Formula; Symmetry; Case; Functional; Remark; Result; expt.
In2GaPAs2; Immm, no. 71; -; DFT-PBEsol; -; density of states within about 0.2 eV of the Fermi level 0.532 states/eV per atom; -
PtCoO2; R-3m; +1.5% biaxial strain in the (11-20) plane; DFT-PBEsol; -; "density of states within about 0.2 eV of the Fermi level 0.198 states/eV per atom; mean Fermi velocity 5.620 10⁵ m/s; energy relative to the unstrained cell 7.177 meV/atom; mean in-plane stress, positive in tension 8.041 GPa"; -
Sr2GaPN4; P4mm, no. 99; -; DFT-PBEsol; -; density of states within about 0.2 eV of the Fermi level 0.252 states/eV per atom; -
Pt3Pd3GeSi2; Amm2, no. 38; +1.2% biaxial strain in the (001) plane; rSCAN; -; "density of states within about 0.2 eV of the Fermi level 0.203 states/eV per atom; energy relative to the unstrained cell 1.587 meV/atom; mean in-plane stress, positive in tension 1.483 GPa"; -
Ca2Y2CSb2; P-6m2; -; AM05; doubtful; density of states within about 0.2 eV of the Fermi level 0.095 states/eV per atom; -
NiCu3Al3; Cm, no. 8; -; DFT (LDA); -; density of states within about 0.2 eV of the Fermi level 0.236 states/eV per atom; -
SnMoTe4; P2/m, no. 10; -; DFT (LDA); -; density of states within about 0.2 eV of the Fermi level 0.667 states/eV per atom; -
SnSeTe; P3m1; -; DFT-r2SCAN; -; density of states within about 0.2 eV of the Fermi level 0.448 states/eV per atom; -
Hf3P2S3; P-62m, no. 189; -; DFT-PBE; -; density of states within about 0.2 eV of the Fermi level 0.148 states/eV per atom; -
fcc iridium; -; -; DFT-PBE; -; "density of states within about 0.2 eV of the Fermi level 0.941 states/eV per atom; mean Fermi velocity 7.729 10⁵ m/s; shear modulus (Hill average) 231.9 GPa; Young's modulus (Hill average) 572.5 GPa; elastic constant C11 607.6 GPa; elastic constant C12 234.6 GPa"; shear modulus = 210 GPa (fcc), Young's modulus = 517 GPa, C11 = 580 GPa (single crystal, 300 K), C12 = 242 GPa (single crystal, 300 K)
AlCu; Pm-3m; on the lattice of TiCu; DFT-PBE; -; "density of states within about 0.2 eV of the Fermi level 0.366 states/eV per atom; mean Fermi velocity 9.172 10⁵ m/s"; -
CrPtS4; P2/m, no. 10; +0.75% uniaxial strain along [001]; DFT-PBE; -; "density of states within about 0.2 eV of the Fermi level 0.422 states/eV per atom; spin polarisation near the Fermi level 31.37 %; largest spin moment on one atom 2.934 μB"; -
NbWGe2Si2; Cm, no. 8; -; revPBE; -; density of states within about 0.2 eV of the Fermi level 0.270 states/eV per atom; -
hcp cadmium; -; -4.5% biaxial strain in the (10-10) plane; revPBE+D3(BJ); -; density of states within about 0.2 eV of the Fermi level 0.307 states/eV per atom; -
niobium diselenide; -; two-dimensional crystal, -2.4% biaxial strain in its plane; WC; -; density of states within about 0.2 eV of the Fermi level 0.878 states/eV per atom; -
FeNiB; Fmmm, no. 69; -1% biaxial strain in the (010) plane; WC; -; "density of states within about 0.2 eV of the Fermi level 0.822 states/eV per atom; spin polarisation near the Fermi level -11.09 %; largest spin moment on one atom 1.729 μB"; -
WHfS3Te; P3m1, no. 156; at 2 GPa; AM05; -; density of states within about 0.2 eV of the Fermi level 0.384 states/eV per atom; -
ordered Mg0.25Zn0.75Se; Pm-3m, no. 221; -; DFT-PBE; doubtful; density of states within about 0.2 eV of the Fermi level 0.226 states/eV per atom; -
HfMo3N4; P-3m1, no. 164; -; DFT-PBE; -; density of states within about 0.2 eV of the Fermi level 0.379 states/eV per atom; -
ordered Ba0.5Ca0.5RuO3; P4/mmm, no. 123; on the lattice of BaSrRu2O6; DFT-PBE; doubtful; "density of states within about 0.2 eV of the Fermi level 0.454 states/eV per atom; largest spin moment on one atom 1.312 μB"; -
ordered Zr0.25Ti0.75N; Pm-3m, no. 221; +1% uniaxial strain along [001]; LDA (VWN); -; density of states within about 0.2 eV of the Fermi level 0.419 states/eV per atom; -
ThRu2Ga2; I4/mmm, no. 139; -; DFT-r2SCAN; -; density of states within about 0.2 eV of the Fermi level 0.387 states/eV per atom; -
rock salt scandium nitride; Fm-3m, no. 225; -; WC; -; "density of states within about 0.2 eV of the Fermi level 0.028 states/eV per atom; shear modulus (Hill average) 166.8 GPa; Young's modulus (Hill average) 397.1 GPa; elastic constant C11 428.6 GPa; elastic constant C12 106.4 GPa; elastic constant C44 170.7 GPa"; -
GeRuSi; F-43m, no. 216; -; WC; -; "density of states within about 0.2 eV of the Fermi level 0.764 states/eV per atom; mean Fermi velocity 4.785 10⁵ m/s"; -
CaCu5-type YNi5; -; -; DFT-PBEsol; -; "density of states within about 0.2 eV of the Fermi level 0.999 states/eV per atom; spin polarisation near the Fermi level -24.73 %; largest spin moment on one atom 0.371 μB"; -
LiPtAgGa; F-43m, no. 216; -; DFT-PBE; -; "density of states within about 0.2 eV of the Fermi level 0.335 states/eV per atom; mean Fermi velocity 9.666 10⁵ m/s"; -
La2NiMnS6; Fm-3m, no. 225; -; DFT (LDA); -; "density of states within about 0.2 eV of the Fermi level 0.339 states/eV per atom; spin polarisation near the Fermi level -12.65 %; largest spin moment on one atom 2.755 μB"; -
Cu2PbP2Cl2; Fmm2, no. 42; -; DFT-PBE; -; density of states within about 0.2 eV of the Fermi level 0.334 states/eV per atom; -
GeSiCSn; P3m1; at 1 GPa; r2SCAN+rVV10; -; density of states within about 0.2 eV of the Fermi level 0.167 states/eV per atom; -
Hf2TaC3; P-3m1, no. 164; -; revPBE; -; density of states within about 0.2 eV of the Fermi level 0.225 states/eV per atom; -
cupric oxide; P42/mmc, no. 131; at 8 GPa; DFT-PBE; -; "density of states within about 0.2 eV of the Fermi level 0.569 states/eV per atom; mean Fermi velocity 2.902 10⁵ m/s"; -
AuAg2Bi2; Cmce, no. 64; +2.4% biaxial strain in the (100) plane; DFT-PBE; doubtful; density of states within about 0.2 eV of the Fermi level 0.437 states/eV per atom; -